DFT results

rSCAN run on Ag1 Cu1 Sn1 Y1 in F-43m finished: theoretical energy gap = 0.0 eV
HSEsol run on O6 Ru2 V1 in P-421m finished: theoretical energy gap = 0.0 eV
OFR2 run on As2 Hf1 Si2 Zr1 in P4mm finished: atomic volume = 18 Å³ per atom
mBEEF run on Ag2ZnGeS2Se2 in Fmm2 (remark: doubtful: it includes the strain energy of another functional's geometry) finished: formation enthalpy = -0.4 eV/atom
DFT-LDA run on Be5 Fe1 in F-43m finished: atomic volume = 8 Å³ per atom
DFT (PBEsol) run on Co1 Fe1 Ni2 in I-4m2 finished: near-Fermi-level density of states (DOS, window half-width ≈ 0.2 eV) = 1.027 states/eV per atom, average v_F = 2.545 10⁵ m/s, spin polarization ratio near the Fermi energy = -65.77 %, largest atomic spin magnetic moment = 2.586 μ_B, E_MCA (positive: easy axis, negative: easy plane) = 0.010 meV/atom, magneto-crystalline anisotropy energy (MAE) per volume (positive values favour an easy axis) = 0.158 MJ/m³ [measured: Fe0.25Co0.25Ni0.5 (alloy, Fm-3m): magnetic anisotropy constant = 0.0004 MJ/m³ (293 K, K1; composition in %)]
DFT (r2SCAN) run on Nb8CuNi3In12 in R-3m finished: atomic volume = 18 Å³ per atom
DFT (PBEsol) run on Ge1 Si1 in I-4m2 finished: formation enthalpy = 0.2 eV/atom
DFT (PBEsol) run on As4 Ga1 In3 in I4/mmm finished: atomic volume = 22 Å³ per atom
BEEF-vdW run on Co7 Sn1 in Fm-3m finished: atomic volume = 12 Å³ per atom
DFT (PBEsol) run on Bi4 O9 Y2 in C2/m (remark: doubtful) finished: m_h* (harmonic average over directions) = 2.541 m_e
vdW-DF-C09 run on RePt3S8 in C2/m (remark: doubtful: it includes the strain energy of another functional's geometry) finished: formation enthalpy = -0.4 eV/atom
CAM-B3LYP run on Na2TlFeO4 in P2/m finished: largest atomic spin magnetic moment = 4.216 μ_B
DFT (PBEsol) run on Al3 As1 B4 N6 in R3m finished: formation enthalpy = -0.8 eV/atom
PBEsol+DMFT run on 4H-niobium diselenide finished: largest lasting magnetic moment of any d shell in the paramagnetic regime = 0.276 μ_B, highest instantaneous on-site magnetic moment of the d electrons = 1.712 μ_B, quasiparticle mass enhancement factor m*/m_b = 1.196
DFT (r2SCAN) run on Ge2 Pt2 Ru5 Si2 in P3m1, at p = 15 GPa finished: unit-cell parameter a = 4.021 Å, lattice parameter c = 10.97 Å, mass density = 11.86 g cm⁻³, ⟨d_NN⟩ = 2.440 Å, distance from platinum to the closest atom in its first coordination shell = 2.538 Å, first-shell Pt bond distance (max.) = 3.026 Å
HSE06+D3(BJ) run on As3 Cl3 S2 Se1 in P1, 33% unlike-species pairs, P1 ordering (remark: doubtful: it includes the strain energy of another functional's geometry) finished: energy per atom referenced to the R3 atomic arrangement = 59.92 meV/atom
PET-MAD-S 1.6 (machine-learned potential) run on Al2 N4 Sn1 Zn1 in I-42m finished: formation enthalpy = -0.9 eV/atom
evGW@r2SCAN run on orthorhombic BaSi2 in Pnma finished: theoretical direct gap E_g,dir = 1.657 eV [measured: BaSi2 (Pnma): smallest direct gap = 1.39 eV (film, 500 nm, 295 K, direct absorption edge from photocurrent spectrum)]
DFT-LDA run on Al8 Fe4 La1 in I4/mmm, (110)-layered antiferromagnetic order finished: near-Fermi-level density of states (DOS, window half-width ≈ 0.4 eV) = 0.691 states/eV per atom, largest atomic spin magnetic moment = 1.381 μ_B
DFT (PBEsol) run on Co3Pt4Cu5 in P3m1, +0.75% uniaxial strain along [11-20] finished: unit-cell parameter a = 2.636 Å, lattice parameter c = 25.24 Å, mass density = 13.87 g cm⁻³, ⟨d_NN⟩ = 2.518 Å, distance from cobalt to the closest atom in its first coordination shell = 2.381 Å, first-shell Co bond distance (max.) = 2.656 Å
DFT (r2SCAN) run on RhCo6Pt in P-6m2 finished: formation enthalpy = -0.1 eV/atom
LAK run on Se2 Ti1 Tl1 in C2/c (remark: doubtful: it includes the strain energy of another functional's geometry) finished: formation enthalpy = -1.0 eV/atom
PET-MAD-S 1.6 (machine-learned potential) run on Ba1 O5 Pd1 Sr2 in Immm finished: bulk modulus B = 105 GPa
DFT (r2SCAN) run on strontium arsenide in R-3c finished: atomic volume = 37 Å³ per atom
DFT (PBEsol) run on Cu2 Ge1 Sr1 Te4 in I-42m finished: formation enthalpy = -0.4 eV/atom
PET-MAD-S 1.6 (machine-learned potential) run on 2H-indium arsenide, uniaxial strain ε = +1% along [0001] finished: E(ε) − E(0) = 0.862 meV/atom, σ (uniaxial, tension positive) = 0.974 GPa
PET-MAD-S 1.6 (machine-learned potential) run on Ir1 Ni1 Sn1 Zr1 in R3m, uniaxial strain ε = +1.2% along [11-20] finished: E(ε) − E(0) = 0.230 meV/atom, σ (uniaxial, tension positive) = 0.856 GPa
DFT (PBEsol) run on Ge4 Hf1 Pd2 Ti1 in P4mm finished: bulk modulus B = 135 GPa
hybrid DFT (HSE06) run on geikielite (magnesium titanate) in R-3, uniaxial strain ε = -3% along [0001] finished: average lateral strain = 0.546 %
DFT (PBEsol) run on Ag5 Cu3 in I4mm, uniaxial strain ε = -1% along [100] finished: atomic volume = 15 Å³ per atom
PET-OMAD-S (machine-learned potential) run on Ga1 Sb3 Sn1 Zn1 in Imm2 finished: lowest zone-center optical phonon frequency (negative if imaginary) = 32.34 1/cm